Simulation summary

B2 RuAl [Pm-3m], +2.4% biaxial strain in the (001) plane by revTPSS -> volume 13.6 A^3/atom; vs measured: unstrained RuAl (Pm-3m): volume = 13.39 Å³/atom (diffraction)
GaAlIn₂N₄ [Cm, no. 8] by MS2 (remark: doubtful: the cell isn't fully relaxed) -> volume 13.0 A^3/atom
SnGaFe₆ [P4/mmm, no. 123], pressure: 15 GPa by DFT-PBEsol -> volume 11.6 A^3/atom
Sn₂In₃ [Fmmm, no. 69], +1.6% (001) biaxial strain by DFT-PBEsol -> volume 26.2 A^3/atom
PtLiF₆ [R3̄, no. 148] by DFT-PBE -> volume 13.2 A^3/atom
rock-salt TiN [Fm-3m], +2% uniaxial strain along [001] by DFT-PBEsol -> volume 9.4 A^3/atom; vs measured: unstrained TiN (Fm-3m): volume = 9.51 Å³/atom (diffraction)
TaSiC2 [P63mc] by DFT-PBE -> volume 12.5 A^3/atom
AlAgRuW [F4̄3m, no. 216] by PET-OMAD-S (machine-learned potential) -> volume 14.9 A^3/atom
fluorite-type CuAl₂ by DFT-PBE -> volume 16.1 A^3/atom; vs measured: CuAl2 (I4/mcm): volume = 14.96 Å³/atom (diffraction)
Hf₂Si₂PI [P4mm, no. 99], -2% uniaxial strain parallel to [001] by SevenNet-0 (machine-learned potential) (remark: doubtful: it relaxed to a cell whose proportions differ from the given one's by over 8%) -> volume 20.3 A^3/atom
TaWN₂ [P3m1, no. 156] by DFT-PBEsol -> volume 12.2 A^3/atom
Al₂CuRu [P4/mmm, no. 123] by DFT-PBEsol -> volume 13.1 A^3/atom
Ti4Si3Ge [Fmmm], -2.4% uniaxial strain along [001] by DFT-PBEsol -> volume 14.3 A^3/atom
niobium arsenide [I4₁md, no. 109], -2% (110) biaxial strain by DFT-PBEsol -> volume 16.6 A^3/atom; vs measured: unstrained NbAs (I41md): volume = 17.39 Å³/atom (diffraction)
Gd₂AsP₅ [C2/m, no. 12] by PBE+U -> volume 19.9 A^3/atom
cubic lead hafnate, pressure: 8 GPa by DFT-r2SCAN -> volume 13.3 A^3/atom; vs measured: PbHfO3 (Pbam) at ambient pressure: volume = 14.10 Å³/atom (100 K, diffraction)
Al2SeS [P3m1], P3m1 order with 33% unlike pairs by r2SCAN+D3(BJ) -> volume 23.2 A^3/atom
AlGaNP [P3m1, no. 156] by PET-OMat-S (machine-learned potential) -> volume 15.9 A^3/atom
PbAu₂P₂ [Cmcm, no. 63] by DFT-PBE -> volume 21.6 A^3/atom; vs measured: volume = 20.64 Å³/atom (diffraction)
tricalcium tungstate [R3̄, no. 148], +1% (0001) biaxial strain by CHGNet 0.3.0 (machine-learned potential) -> volume 14.5 A^3/atom; vs measured: unstrained Ca3WO6 (P21/c): volume = 12.91 Å³/atom (diffraction)
β-titanium by GFN1-xTB (tight binding) -> volume 17.7 A^3/atom; vs measured: volume = 17.68 Å³/atom (298 K, diffraction)
ZnCdS₂ [P4̄m2, no. 115] by PET-OMAD-S (machine-learned potential) -> volume 21.8 A^3/atom
GeSiN₂O [P2₁, no. 4], +0.75% (100) biaxial strain by DFT-PBE -> volume 13.3 A^3/atom
GaBP₂ [R3m, no. 160], +0.5% uniaxial strain parallel to [0001] by DFT-PBEsol -> volume 15.7 A^3/atom